Simulation summary

Bi2FeAlO6 (C2/m), at 8 GPa by rSCAN (remark: doubtful: the result may owe much to the strain of another method's geometry) -> net magnetization 0.4 μB/atom
Hf3BC2 (I4/mmm), at 16 GPa by DFT-PBEsol -> N(E) within ~0.2 eV of EF 0.254 states/eV per atom
AlGa3O6 (R3), +2% biaxial strain in the (0001) plane, other dimensions held by GFN1-xTB (tight binding) -> elastic strain energy 8.768 meV/atom, mean in-plane stress (negative in compression) 6.521 GPa
PbCdSSe (R3m) by DFT-PBEsol -> bulk elastic modulus 67 GPa
AgVS2O8 (C2/m) by DFT-r2SCAN -> net magnetization 0.2 μB/atom
SiGe (P63/mmc) by DFT-PBEsol -> N(E) within ~0.2 eV of EF 0.345 states/eV per atom, average band velocity magnitude at EF 11.72 10⁵ m/s, total energy with respect to the Cm structure 256.5 meV/atom
cubic BaZrO3 (Pm-3m), -1.6% biaxial strain in the (110) plane by DFT-PBE (remark: without LO-TO splitting) -> highest optical phonon frequency at Γ 518 cm^-1; vs observed: unstrained BaZrO3 (cubic perovskite, Pm-3m): highest zone-centre phonon 520 cm⁻¹ (ceramic, IR spectroscopy)
CePtIn (P-62m), +1% biaxial strain in the (0001) plane by PET-OMat-S (machine-learned potential) -> volume per atom 23 Å³ per atom
HfZr2TiO8 (Amm2) by DFT-PBE -> maximum distance from Zr to its first-shell neighbors 2.076 Å
Sb3GaSe4Te2, freestanding sheet, +3% biaxial strain in its plane by PBE0@PBE (remark: doubtful) -> electron affinity χ 4.2 eV
Ga2AlAs3 (Imm2) by GW (G₀W₀@PBE) -> calculated band gap Eg 1.8 eV
14H-SiC, at 7.5 GPa by PBEsol+D3 -> calculated band gap Eg 1.7 eV; vs observed: SiC (4H, P63mc) at ambient pressure: band gap 3.2 eV (300 K)
Ge7Sn (P3m1), -3% biaxial strain in the (0001) plane by SevenNet-l3i5 (machine-learned potential) -> elastic strain energy 14.22 meV/atom, mean in-plane stress (negative in compression) -3.145 GPa
MgZn4CdTe6 (C2) by DFT-PBEsol -> electron effective mass m* 0.09 mₑ
Pb3WO5BrCl (Cmcm), -3% biaxial strain in the (010) plane by PET-OMat-S (machine-learned potential) -> volume per atom 20 Å³ per atom
trigonal Te (P3_221) by PBE+rVV10L -> lowest optical phonon frequency at Γ (imaginary shown as negative) 80.65 cm^-1